low-temperature Ni3Sn2, (100) face, film 7.1 angstroms in thickness by DFT-PBEsol → specific surface energy 1.60 J/m^2
SrAg2Sn2 (space group I4/mmm) by DFT-PBE → D(E) averaged from about 0.2 eV below to about 0.2 eV above EF 0.347 states/eV per atom
GeSiO4 (space group Cmmm), (010) surface, 9.2 Å film by HSE06@PBE → EA 4.95 eV
Al3PAs2 (space group C222), Al_As[0] defect (site 1 of 3), 24-atom supercell, referenced to the pure elements by DFT (LDA) (remark: doubtful: it includes the strain energy of another functional's geometry) → energy of formation 3.41 eV
ordered Si0.5Ge0.5 (space group P3m1), P_Si defect (site 4 of 4), 1 of 16 replaced by DFT-r2SCAN (remark: doubtful: the moment doesn't fit the electron count, so bands are partly filled on this k-mesh) → total magnetic moment per cell 0.739 μB, largest atomic spin magnetic moment 0.035 μB
InAlAs2 (space group P-3m1) by DFT (LDA) → D(E) averaged from about 0.2 eV below to about 0.2 eV above EF 0.396 states/eV per atom, mean magnitude of the group velocity on the Fermi surface 6.586 10⁵ m/s
zinc-blende GaP, (110) face, film 17.3 angstroms in thickness by HSE06@PBE → calculated smallest direct gap 2.397 eV; vs experimental value: bulk GaP (F-43m): smallest direct gap = 2.78 eV (E0 end point of the alloy series)
TiGeO4 (space group Pmn21), (100) surface, 4.4 Å film by LDA+U → EA 5.30 eV
CoNiSi4 (space group R-3m), (11-20) surface, 7.5 Å film by SevenNet-0 (machine-learned potential) → specific surface energy 1.00 J/m^2
CdI2-type VTe2, sheet, 2L by r²SCAN+D3(BJ) → E_vac − EF 4.99 eV; vs experimental value: VTe2 (P-3m1): work function = 4.7 eV (film, 1 layer, (001) face, 300 K, synchrotron photoemission)
HfO2 (space group Pca21), (010) surface, 10.1 Å film by rSCAN → EA 3.52 eV; vs experimental value: HfO2 (phase not stated): electron affinity = 2.5 eV
HfTi2Si3C6 (space group Cm) by DFT-PBE → volume 12.3 Å³ per atom
CdI2-type HfS2, Cl_S defect, 1 of 18 replaced by PBE+D3(BJ) → a 3.594 Å, lattice parameter c 5.791 Å, average of the 3 shortest interatomic distances from the doping site 2.669 Å, volume change per atom -0.155 %
AgAuSn (space group I4mm), (100) face, film 9.2 angstroms in thickness by revPBE (remark: doubtful: it includes the strain energy of another functional's geometry) → specific surface energy 0.64 J/m^2
NiPtAs4 (space group P21/c) by PET-OMat-S (machine-learned potential) → Voigt–Reuss–Hill shear modulus 61.08 GPa, Hill Young's modulus EH 157.7 GPa, max. Γ phonon freq. (computed cell) 272.6 cm⁻¹, ΔE_mix vs. Pa-3 PtAs2 and Pa-3 NiAs2 18.79 meV/atom, Hill-averaged Poisson ratio 0.291, polycrystalline longitudinal elastic wave velocity vl 4.849 km s⁻¹
IrCoCuAl3 (space group P4mm), Ga substituting for Al (next to 4 Cu and 4 Ir), 1 in 12 by DFT-PBEsol → energy of substitution 0.75 eV
Ge2N2O (space group Cmc21), (010) face, film 8.7 angstroms in thickness by DFT-PBEsol → E_vac − E_VBM 6.62 eV
Rb2GeSe3 (space group C2/m), I_Se defect (site 1 of 3), 16.7% I-doped by DFT-r2SCAN (remark: doubtful) → total magnetic moment per cell 1 μB
GeSi13 (space group R3m), Ge_Si[0] defect (site 7 of 13), 42-atom host supercell by HSEsol (remark: doubtful: the k-points may have missed a band edge, or a crossing of bands) → calculated largest energy gap near the Fermi level 1.186 eV, calculated E_LUMO − E_HOMO 1.186 eV
Mn2CoNiP2 (space group P21/m) by PET-OMat-S (machine-learned potential) → Voigt–Reuss–Hill shear modulus 88.65 GPa, Hill Young's modulus EH 227.6 GPa
Si7C (space group P-4m2), V_Si[0] defect (site 3 of 4), C-rich limit, 32-atom supercell by LAK (remark: doubtful: it includes the strain energy of another functional's geometry) → energy of formation 3.97 eV
In3Te4 (space group R-3m), P_Te defect (3-fold site), 1 of 16 replaced by DFT-r2SCAN (remark: doubtful: the average over energy may be far from the value at the Fermi level itself, and can even change the other way) → D(E) averaged from about 0.4 eV below to about 0.4 eV above EF 0.206 states/eV per atom
Mn2NiAu (space group P4/mmm), (110) face, film 8.3 angstroms in thickness by PET-OMat-S (machine-learned potential) → specific surface energy 1.36 J/m^2
PdCo2Si6 (space group P-3m1), (10-11) face, film 9.3 angstroms in thickness by DFT (LDA) → mean nearest-neighbour (NN) spacing 2.281 Å, slab thickness between the outermost nuclei 7.846 Å, separation of the closest pair of atoms 2.211 Å
PbZnS2 (space group R3m), (11-20) surface, 3.9 Å film by DFT-r2SCAN → calculated smallest direct gap 2.269 eV
C15 HfV2, Mn_Hf defect, 1 of 8 replaced by SCAN (remark: doubtful: it includes the strain energy of another functional's geometry) → energy of substitution 0.81 eV
B2 ScAg, (110) face, film 9.6 angstroms in thickness by DFT-PBEsol → D(E) averaged from about 0.2 eV below to about 0.2 eV above EF 1.062 states/eV per atom
ilmenite MgSnO3 by DFT (LDA) → volume 11.0 Å³ per atom
Ti3AlN4 (space group P3m1), (11-20) face, film 4.8 angstroms in thickness by DFT-r2SCAN → D(E) averaged from about 0.2 eV below to about 0.2 eV above EF 0.288 states/eV per atom
zinc-blende ZnSe (space group F-43m), (110) face, film 8.0 angstroms in thickness by DFT-PBEsol → E_vac − E_VBM 5.70 eV; vs experimental value: ionisation energy = 6.82 eV ((110) face)
Li2SbNbO6 (space group R3), V_Nb[0] defect, 40-atom host supercell by DFT-PBEsol → mean radial shift ⟨Δr⟩ of the defect's first neighbours (negative if inward) 0.145 Å, largest host-atom relaxation distance 0.399 Å
4H-SiC by AM05 (remark: doubtful: it includes the strain energy of another functional's geometry) → ΔHf -0.26 eV per atom; vs experimental value: formation enthalpy = -66.6 kJ/mol (4H)